With DFT (PBE), we obtain for CaMnSe3 (I4/m) (-0.75% biaxial strain in the (110) plane) (remark: not the ground state) an average in-plane normal stress (+ tensile, − compressive) of -0.918 GPa.
With DFT (r2SCAN), we obtain for an ultrathin sheet of Mo2SSe3 (remark: doubtful) an E_vac − E_CBM of 3.75 eV.
Calculations on ScGaN2 (P3m1) with PW91 (remark: doubtful: it includes the strain energy of another functional's geometry) yield a formation enthalpy of -1.04 eV per atom.
With DFT (PBE), we obtain for an ultrathin sheet of MoSeTe (+2.4% uniaxial strain in its plane, at right angles to a shortest lattice vector, other dimensions held) an E_strained − E_unstrained of 5.074 meV/atom and a uniaxial membrane stress (negative in compression) of 2.032 N/m.
With rSCAN, we obtain for nantokite (copper(I) chloride) a νH of 0.429, a longitudinal sound velocity vl (polycrystalline) of 4.038 km s⁻¹, a S-wave velocity of the polycrystalline material of 1.423 km s⁻¹ and a Debye temperature from elastic constants of 179.7 K. As measured, it has a Poisson's ratio of 0.396 (zincblende, Hill average from single-crystal stiffnesses, ultrasonic pulse), a longitudinal speed of sound of 3.512 km/s (zincblende, Hill average from single-crystal stiffnesses, ultrasonic pulse), a transverse speed of sound of 1.456 km/s (zincblende, Hill average from single-crystal stiffnesses, ultrasonic pulse) and a Debye temperature of 179 K.
With DFT (r2SCAN), we obtain for Cs2CoC2O6 (Fdd2) a magnetic moment of 0.00 μ_B/atom.
With SevenNet-l3i5 (machine-learned potential), we obtain for BaPbSn2O6 (P4/mmm) an incompressibility of 140 GPa.
Calculations on Li16Sb2N8O (R-3, #148) with HSE06@PBE yield a theoretical band gap of 3.59 eV.
Calculations on CoAgCu2 (Pmm2) (+1.6% uniaxial strain along [001]) with PET-OMat-S (machine-learned potential) yield an E_strained − E_unstrained of 0.970 meV/atom and a uniaxial stress (tension positive) of 1.478 GPa.
With DFT (PBE), we obtain for NiCuAgPt (Pmmm, #47) a N(E) within ~0.2 eV of EF of 0.706 states/eV per atom, an average band velocity magnitude at EF of 3.875 10⁵ m/s and a spin polarisation in the vicinity of the Fermi level of -19.17 %.
Calculations on antifluorite magnesium stannide (Fm-3m, #225) with WC (remark: doubtful) yield a N(E) within ~0.2 eV of EF of 0.074 states/eV per atom.
Calculations on Al2GaP3 (Cc, #9) (+3.6% biaxial strain in the (010) plane) with DFT (LDA) yield a theoretical min. direct gap of 1.596 eV.
Calculations on RbGdSiSe4 (P212121) with PBE+U yield a theoretical band gap on the k-point mesh, which may exceed the true gap (0 if below 0.1 eV) of 2.14 eV.
Calculations on wurtzite AlSb (P63mc) with r²SCAN+D3(BJ) yield a theoretical min. direct gap of 1.459 eV. When AlSb (F-43m) is measured, the smallest direct gap is 2.22 eV (300 K).
With DFT (PBEsol), we obtain for In2GaP2As (I-4m2) a theoretical min. direct gap of 0.381 eV.
Calculations on SrBrI (P3m1) with rev-vdW-DF2 yield an incompressibility of 13 GPa.
With MACE-MPA-0 (machine-learned potential), we obtain for GaCr3 (Pm-3n, #223) (remark: without LO-TO splitting) a highest optical phonon frequency at Γ of 267 1/cm.
Calculations on CO2 (carbon dioxide) (P42/mnm, #136) with PBE0 yield a theoretical min. direct gap of 3.457 eV.
Calculations on Ge2TeSe (R3m, #160) with LDA (VWN) yield a theoretical band gap of 0.44 eV.
With WC, we obtain for FeAs (iron arsenide) (Fm-3m, #225) (remark: not the ground state) a magnetic moment of 1.16 μ_B/atom.
Calculations on AlYLa2O6 (Amm2, #38) with revPBE yield a cell volume per atom of 14.8 Å³ per atom.
With DFT (PBEsol), we obtain for Pb2SbVO6 (Amm2, #38) (+2% uniaxial strain along [010], other dimensions held) a theoretical band gap of 0.00 eV.
With DFT (PBE), we obtain for B2 NiAl (Pm-3m) (-1% uniaxial strain along [111]) (remark: without LO-TO splitting) a highest optical phonon frequency at Γ of 310 1/cm.
With DFT (r2SCAN), we obtain for Pt3Mo2 (P-3m1, #164) (on the lattice of Mo2Ru3) a theoretical band gap of 0.00 eV.